When KBiS2 (P-3m1) is calculated with PBEsol, the absorption edge at α = 10 μm⁻¹ is 2.227 eV, the R at 589 nm is 35.08 %, the refractive index n (λ = 589 nm) is 3.887, the extinction coefficient κ (λ = 589 nm) is 0.256, the refractive index n (λ = 193 nm) is 0.929 and the extinction coefficient κ (λ = 193 nm) is 1.097.

When Cu4Al3GaGe4 (No. 107) is calculated with PBEsol, the heat of formation is -0.02 eV per atom.

When HgZn4SSe4 (No. 160) (biaxially strained by -1% in the (10-10) plane) is calculated with MACE-MPA-0 (machine-learned potential), the E_strained − E_unstrained is 1.475 meV atom⁻¹ and the mean in-plane stress (negative in compression) is -0.978 GPa.

When As2S3 (No. 62) (at the lattice parameters of Sb2S3) is calculated with HSE12, the calculated Eg^dir is 1.649 eV. In the lab, unstrained As2S3 (phase not stated) shows a smallest direct gap of 2.9 eV (single crystal, 10 K, strong direct-transition edge, optical absorption).

We ran PET-OMat-S (machine-learned potential) on Mg2BeCdS4 (No. 160) and found that its second-order elastic constant C44 is 17.09 GPa, its Poisson's ratio (Hill) is 0.348, its longitudinal sound velocity vl (polycrystalline) is 5.457 km s⁻¹, its transverse sound velocity vt of the polycrystalline aggregate is 2.632 km s⁻¹ and its Debye temperature from elastic wave velocities is 316.4 K.

We ran WC on CsRbCa2Sb2 (No. 99) and found that its calculated bandgap is 1.48 eV.

When TaRhNiLi (No. 119) (at the lattice parameters of TaRhNiCu) is calculated with r²SCAN, the density of states within about 0.2 eV of the Fermi energy is 0.516 states/eV per atom, the average band velocity magnitude at EF is 4.517 10⁵ m/s and the max. atomic spin moment ms is 0.000 μB.

We ran r2SCAN+D4 on MgZn3O4 (No. 65) and found that its calculated Eg^dir is 1.983 eV. As measured, Mg0.25Zn0.75O (alloy, wurtzite, P63mc) has a band gap of 3.8 eV (film, 300 K, optical absorption).